compound & space group & system & measured & functional & remark & result \\
\hline
LuYO3 & R32 & -1% isotropic strain within the (11-20) plane & - & PBE & - & calculated band-gap energy 4.25 eV \\
Zn3P2O8 & C2/c & +2.4% strain applied along the [001] axis & unstrained Zn3P2O8 (C2/c): volume = 12.80 Å³/atom (diffraction) & MACE-MPA-0 (machine-learned potential) & - & volume 14.0 A^3/atom \\
ordered Hf0.5Zr0.5B & P4/mmm & keeping the HfZrC2 lattice & - & PBE & - & average nearest-neighbor distance 2.339 Å; ⟨d⟩ from the B site to its 6 NNs 2.340 Å \\
AlInO3 & R32 & - & - & MACE-MPA-0 (machine-learned potential) & - & Hill-averaged shear modulus GH 86.37 GPa; Young's modulus (Voigt–Reuss–Hill average) 224.4 GPa; C11 331.6 GPa; C12 156.4 GPa; C13 109.4 GPa; C33 277.4 GPa \\
ordered ZrS1.5Se0.5 & - & two-dimensional structure, +1.6% in-plane biaxial strain & - & GLLB-SC & - & calculated band-gap energy 2.11 eV \\
LiPO3 & R3m & - & - & rev-vdW-DF2 & - & C44 -2.49 GPa \\
AlSbO4 & P3_121 & - & - & PBEsol & doubtful: it includes the strain energy of another functional's geometry & E_f -1.65 eV atom⁻¹ \\
TiW2HfO8 & P2/m & - & - & PW91 & - & density of states N(E) averaged over approximately EF ± 0.4 eV 0.526 states/eV per atom \\
PtVS4 & P2/m & - & - & WC & - & density of states N(E) averaged over approximately EF ± 0.2 eV 0.431 states/eV per atom; near-EF spin polarization 72.99 %; maximum site-projected spin moment 1.155 μ_B \\
ReTaSe4 & P-6m2 & P = 1.5 GPa & - & rSCAN & - & density of states N(E) averaged over approximately EF ± 0.2 eV 0.728 states/eV per atom \\
Zr3PbBa2O9 & P4/mmm & - & - & PBEsol & - & volume 14.5 A^3/atom \\
FeCuBaYO5 & P4mm & -1.2% isotropic strain within the (001) plane & - & CHGNet 0.3.0 (machine-learned potential) & - & volume 13.6 A^3/atom \\